ScN (Fm-3m): calculated and measured properties

Band gap
- calculated, r2SCAN+rVV10: 0.31 eV
- calculated, DFT-HSE06: 0.92 eV
- calculated, dielectric-dependent hybrid r2SCAN: 0.92 eV
- experiment: 0.9 eV
- experiment: 1.2 eV (rock salt, ARPES)